Calculated properties

With HSE06, we obtain for the (110) surface of YScN2 [I41/amd] (6.6 Å film) a mean nearest-neighbour (NN) spacing of 2.116 Å, a separation of the film's two opposite outermost atomic planes of 4.952 Å and a minimum nearest-neighbour distance of 2.073 Å.
Calculations on Ge at the Ta position (GeTa) in β-Li3TaO4 [C2/c, #15] (site fraction 1/4) with LDA yield a calculated largest E_g near the Fermi energy of 3.726 eV and a calculated E_gap (HOMO-LUMO) of 0.165 eV. Experimentally, undoped Li3TaO4 (C2/c) has a smallest direct gap of 4.85 eV (diffuse reflectance).
With r2SCAN, we obtain for Nb2Pt9Au [P4/mmm, #123] a density of states within about 0.4 eV of the Fermi energy of 0.454 states/eV per atom.
Calculations on a two-dimensional (2D) nanosheet of InGa2Te2Se [Cm, #8] (2-layer-thick film) with r2SCAN+D3(BJ) yield an electron affinity of 3.71 eV.
With WC, we obtain for Ca3Y (001) [P4/nmm, #129] (21.5 Å slab) a density of states within about 0.2 eV of the Fermi energy of 1.308 states/eV per atom.
With BEEF-vdW, we obtain for a thin film exposing the (110) face of FeIr4Zn (~8 Å thick, outermost Fe replaced by Mn) a net spin moment of 0.44 μ_B/atom.
Calculations on a neutral In-on-Ga antisite (site 2 of 3) in In3Ga3Se5Te [P3m1] (48-atom cell, from the pure elements) with GAM (remark: doubtful: it includes the strain energy of another functional's geometry) yield an E_form of 0.49 eV.
With r2SCANh, we obtain for Na3Ag3Mn3Te5S [P31m, #157] (dopant pair: middle) (remark: not the ground state) a calculated largest E_g near the Fermi energy of 1.214 eV, a calculated E_gap (HOMO-LUMO) of 1.214 eV, a total spin magnetic moment of the cell of 30 μB and a maximum site-projected spin moment of 4.553 μB.
With PET-MAD-S 1.6 (machine-learned potential), we obtain for MgScRhPt [F-43m, #216] a wavenumber of the lowest-lying optical phonon at the Brillouin zone centre (negative if imaginary) of 131.4 cm⁻¹.
With TM, we obtain for a neutral Al antisite on the Hf site (AlHf) (site 2 of 5) in MgHf12Al3 [P4/mmm, #123] (supercell of 32 atoms) a density of states within about 0.4 eV of the Fermi energy of 0.825 states/eV per atom.
Calculations on a (0001) film of Rh2Pd3 (about 11 Å thick ({111} on the underlying cubic axes)) with PBEsol+SOC yield a density of states within about 0.2 eV of the Fermi energy of 2.250 states/eV per atom.
Calculations on VCr [Cmmm, #65] with LDA yield a density of states within about 0.2 eV of the Fermi energy of 0.903 states/eV per atom and a mean Fermi speed of 4.671 10⁵ m/s.
Calculations on MgTl2SiSe4 (100) [I-42m, #121] (11.9 Å slab) with TASK yield an E_vac − E_VBM of 6.08 eV.
Calculations on Fe at the Mo position (FeMo) in β-Mn-type Mo3Al2C (site fraction 1/12) with r2SCAN yield a substitutional energy of 0.35 eV.
Calculations on Cu at the Rh position (Cu_Rh) in VRh2Ga [P4/mmm, #123] (site fraction 1/16) with HSE06 (remark: doubtful: the cells may differ in a second way, such as a distortion that only some of them made, so their differences needn't come from the stated change) yield a density of states within about 0.4 eV of the Fermi energy of 0.374 states/eV per atom.
With HSE06@PBE, we obtain for SnGe4Te5 (010) [Cm, #8] (8.4 Å slab) a calculated direct band gap of 0.898 eV.
Calculations on a neutral Co vacancy defect (VCo) in CsCoC4O4 [I-4, #82] (supercell of 40 atoms) with PBEsol+U yield a total spin magnetic moment of the cell of 1 μB and a maximum site-projected spin moment of 0.033 μB.
With LDA, we obtain for Se at the P position (SeP) in ZnSnPSb [I212121, #24] (site fraction 1/8) (remark: doubtful: it includes the strain energy of another functional's geometry) a substitutional energy of -0.11 eV.
Calculations on Pt5PdTe9S3 [Cm, #8] with rev-vdW-DF2 yield an atomic volume of 24.3 Å3/atom.
Calculations on Ag7Al [Pmmm, #47] with TM yield a density of states within about 0.4 eV of the Fermi energy of 0.276 states/eV per atom.
With r2SCAN, we obtain for CoSn4 (100) [P4/nbm, #125] (12.4 Å slab) a vacuum work function of 4.21 eV.
Calculations on Zr6CN4O [C2, #5] with PBEsol yield an enthalpy of formation of -1.92 eV per atom.
With r2SCAN, we obtain for a neutral vanadium vacancy defect (Va_V) in Ti2VC2 [C2/m, #12] (30-atom supercell, elemental reference states) an E_form of 3.85 eV.
With HSE06, we obtain for a neutral O vacancy (5-fold site) in Sr6NbO8 [Fm-3m] (30-atom cell) (remark: doubtful: the run may have ended in a false, metastable or unconverged electronic or spin state) a density of states within about 0.4 eV of the Fermi energy of 0.385 states/eV per atom.